Calculated properties

At the r2SCAN level, Co3MnSc2 (R-3m, rhombohedral) shows a bulk modulus K of 123 GPa.

According to r2SCAN+rVV10, PdCs8I6 (I4/mmm, tetragonal) has a bulk modulus K of 12 GPa.

According to r2SCAN+rVV10, Ag2BaSiTe4 (I-42m, tetragonal) (face: (0 0 1)) has a relative area of the {001} form in the equilibrium morphology of 24 %.

According to r2SCAN, Nb2C (Pbcn, orthorhombic) has a volume of 14.0 A^3/atom.

According to r2SCAN, Cd3SiAs2S2 (P-4m2, tetragonal) has a magnetic moment per atom of 0.00 μB/atom.

At the r2SCAN level, SnSbTe3 (R3m, rhombohedral) shows a volume of 33.4 A^3/atom.

At the r2SCAN level, Y2N (R-3m, rhombohedral) shows a bulk modulus K of 80 GPa.

At the r2SCAN+rVV10 level, orthorhombic GeSe shows a bulk modulus K of 29 GPa. In the lab, it shows a bulk modulus of 37.9 GPa.

At the r2SCAN level, Ag3Sn5P6 (I-42m) shows an ε_∞ (r2SCAN) of 15.48.

At the r2SCAN+rVV10 level, Sr6CsN12 (I4/mmm, tetragonal) shows a volume of 17.3 A^3/atom.

According to r2SCAN, Ta2Ti2Al3La4Ba2CsO22 (P2_1/c, monoclinic) has a ⟨γ⟩_Wulff of 0.60 J m-2, an area fraction of the dominant facet family in the Wulff shape of 69 %, a flatness of the equilibrium crystal shape of 3.87, an elongation of the equilibrium crystal habit of 1, a degree of sphericity of the equilibrium crystal habit of 0.67 and a ΔE_f (5 nm particle) of -3.351 eV/atom.

At the r2SCAN level, the (011) RuNiAc surface (Imma, orthorhombic) shows a vacuum work function of 2.22 eV.